{"formula": "BaP2HfO6", "sg": "R-3m", "case": "on the lattice of BaB2HfO6", "xc": "r2SCAN", "remark": "doubtful: a control may not isolate what it is meant to, or may not be quite as described", "bulk modulus K [GPa]": 121}
{"formula": "CrCs4Te4", "sg": "I-42m", "xc": "MS2", "total magnetic moment per atom [μB/atom]": 0.22}
{"formula": "NaZrPO5", "sg": "C2/c", "xc": "GAM", "optical transition energy (median) [eV]": 9.132}
{"formula": "In5SiS4", "sg": "I4/m", "xc": "PBEsol", "remark": "without LO-TO splitting", "maximum zone-center phonon frequency (no LO-TO splitting) [cm⁻¹]": 281}
{"formula": "Ge5Si4C", "sg": "Imm2", "case": "+1% biaxial strain in the (001) plane, other dimensions held", "xc": "PBEsol", "electronic density of states near the Fermi level (within about 0.2 eV) [states/eV per atom]": 0.129, "energy relative to the unstrained structure [meV per atom]": 2.365, "half-trace of the in-plane stress tensor (compression negative) [GPa]": 2.009}
{"formula": "BiSn2TeSe3", "sg": "C2", "xc": "SevenNet-0 (machine-learned potential)", "bulk modulus K [GPa]": 15}
{"formula": "TiHfP", "sg": "P-62m", "xc": "r2SCAN", "mean atomic volume [Å^3/atom]": 16.0}
{"formula": "Bi4SrO6Br2", "sg": "I4/mmm", "xc": "HSE06+D3(BJ)", "mean atomic volume [Å^3/atom]": 18.1}
{"formula": "SnCsBr3", "sg": "P4/mbm", "xc": "revTPSS", "mean atomic volume [Å^3/atom]": 39.6}
{"formula": "PtBaN", "sg": "P42/mmc", "xc": "PBEsol", "electronic density of states near the Fermi level (within about 0.2 eV) [states/eV per atom]": 0.282, "polycrystalline shear modulus in the Voigt-Reuss-Hill approximation [GPa]": 45.67, "Hill-averaged Young's modulus [GPa]": 119.7, "single-crystal elastic constant C11 [GPa]": 272.7, "single-crystal elastic constant C12 [GPa]": 57.09, "single-crystal elastic constant C13 [GPa]": 54.69}
{"formula": "Ca2MgNi4Al3", "sg": "P-4m2", "case": "-0.8% uniaxial strain along [001]", "xc": "v2-sregTM", "theoretical energy gap [eV]": 0.00}
{"formula": "SnCo2Sc", "sg": "P4/mmm", "case": "P4/mmm order with 33% unlike pairs", "xc": "MACE-MPA-0 (machine-learned potential)", "mean atomic volume [Å^3/atom]": 15.1, "lab value": "SnCo2Sc (Fm-3m): volume = 14.81 Å³/atom (diffraction)"}
{"formula": "In8As7Sb", "sg": "I-42m", "xc": "r2SCAN", "mean atomic volume [Å^3/atom]": 29.3}
{"formula": "Ge4SeTe3", "sg": "Cm", "xc": "LDA", "theoretical direct band gap [eV]": 0.639}
{"formula": "CdCu2SiTe4", "sg": "Aem2", "xc": "PBEsol+D3(BJ)", "mean atomic volume [Å^3/atom]": 26.3}
{"formula": "PbAl2BaO6", "sg": "R-3", "xc": "r2SCAN", "formation energy [eV per atom]": -2.56}